Simulation summary

rock-salt PbSe in Fm-3m | DFT (PBEsol) | ρ 8.383 g cm⁻³ | average nearest-neighbor distance 3.049 angstrom | unit-cell edge length a 6.098 angstrom | mean Pb-site bond distance (CN = 6) 3.049 angstrom [experiment: density 8.269 g/cm³ (clausthalite, X-ray), a = 6.125 Å (cubic)]
trigonal AlInP2 in P3m1 | DFT (PBEsol) | ρ 3.708 g cm⁻³ | average nearest-neighbor distance 2.412 angstrom | unit-cell edge length a 3.999 angstrom | length of lattice vector c 6.587 angstrom | mean In-site bond distance (CN = 4) 2.512 angstrom
tetragonal Pb2SSe in P4/mmm | DFT (PBEsol) | ρ 8.030 g cm⁻³ | average nearest-neighbor distance 3.006 angstrom | mean Se–neighbor distance (6 nearest neighbors) 3.006 angstrom | mean S–neighbor distance (6 nearest neighbors) 3.006 angstrom
SrCa in P4/mmm | DFT (PBEsol) | ρ 2.303 g cm⁻³ | average nearest-neighbor distance 4.015 angstrom | mean Ca–neighbor distance (12 nearest neighbors) 4.023 angstrom | mean Sr–neighbor distance (12 nearest neighbors) 4.023 angstrom
rocksalt CsH | DFT (PBEsol) | ρ 3.627 g cm⁻³ | average nearest-neighbor distance 3.130 angstrom | unit-cell edge length a 6.259 angstrom | mean Cs-site bond distance (CN = 6) 3.130 angstrom [experiment: density 3.4 g/cm³ (298 K), a = 6.376 Å (rock salt, X-ray diffraction)]
cubic Rb2Se, +1.2% biaxial strain in the (001) plane | r2SCAN meta-GGA | ρ 3.134 g cm⁻³ | average nearest-neighbor distance 3.504 angstrom | minimum distance from Rb to its nearest neighbors 3.504 angstrom | distance from Rb to its farthest first-shell neighbor 3.504 angstrom | strain perpendicular to the (001) plane -0.934 % [experiment: unstrained Rb2Se (cubic, Fm-3m): density 3.22 g/cm³ (298 K)]
tetragonal BaNi2P2 in I4/mmm | DFT (PBEsol) | ρ 5.956 g cm⁻³ | average nearest-neighbor distance 2.439 angstrom | unit-cell edge length a 3.860 angstrom | length of lattice vector c 11.85 angstrom | mean Ba-site bond distance (CN = 16) 3.419 angstrom [experiment: a = 3.947, c = 11.82 Å]
trigonal AuPdSbSi in P3m1 | DFT (PBEsol) | ρ 9.822 g cm⁻³ | average nearest-neighbor distance 2.612 angstrom | unit-cell edge length a 3.969 angstrom | length of lattice vector c 5.616 angstrom | mean Si-site bond distance (CN = 6) 2.646 angstrom